formula & space group & case & method & remark & result & experiment \\
\hline
tetragonal potassium gold fluoride (KAuF4) & I4/mcm & neutral F monovacancy, 24 atoms per supercell & GGA-PBE & - & mean outward NN displacement Δr around the defect 0.118 angstrom; largest displacement of a host atom 0.292 angstrom & - \\
WMoO6 & Pmc21 & sheet, 1 layer & rev-vdW-DF2 & doubtful & EA 7.84 eV & - \\
ZrNiAl & P-62m & - & GGA-PBE & - & unit cell dimension a 6.881 angstrom; unit cell dimension c 3.529 angstrom; density 6.090 g/cm3; average nearest-neighbour interatomic distance 2.587 angstrom; shortest interatomic contact 2.458 angstrom & a = 6.915 Å (X-ray diffraction) \\
monoclinic Mg5ZnS2Se3Te & Pm & - & r²SCAN & - & ΔHf -1.32 eV atom⁻¹ & - \\
monoclinic aluminum gallium arsenide (Al2GaAs3) & Cc & neutral Ga monovacancy, 36 atoms per supercell & GGA-PBEsol & - & mean outward NN displacement Δr around the defect -0.215 angstrom; largest displacement of a host atom 0.296 angstrom & - \\
(11-20) rhombohedral ordered Mg0.5Zn0.5O surface & R-3m & 6.0-Å-thick slab & GGA-PBEsol & - & surface energy per unit area 1.87 J m⁻² & - \\
rhombohedral scandium tantalum carbide (ScTaC2) & R-3m & neutral Ta monovacancy, 28 atoms per supercell, pure elements as reference & optB88-vdW & doubtful: it includes the strain energy of another functional's geometry & defect formation energy 9.02 eV & - \\
(010) monoclinic NaLiSb2Se4 surface & Cm & 11.5-Å-thick slab & GGA-PBEsol & - & average nearest-neighbour interatomic distance 2.619 angstrom; slab thickness d between the centres of the outermost atoms 9.109 angstrom; shortest interatomic contact 2.498 angstrom & - \\
Ge4SSeTe2 & Pm & sheet, 2 layers & r²SCAN & doubtful & VBM depth below vacuum 4.66 eV & - \\
ordered GaSe0.5S0.5 & - & neutral S monovacancy in a sheet, 32 atoms per supercell, pure elements as reference & PBE+D3 & doubtful: it includes the strain energy of another functional's geometry & defect formation energy 2.88 eV & - \\
(010) monoclinic Al2In2BP5 surface & Cm & 5.8-Å-thick slab & r²SCAN & - & EA 4.88 eV & - \\
Zr-Ag compound Zr2Ag & - & (001) film, around 12 angstroms thick, outermost zirconium swapped out for titanium & optB86b-vdW & - & work function 4.11 eV & - \\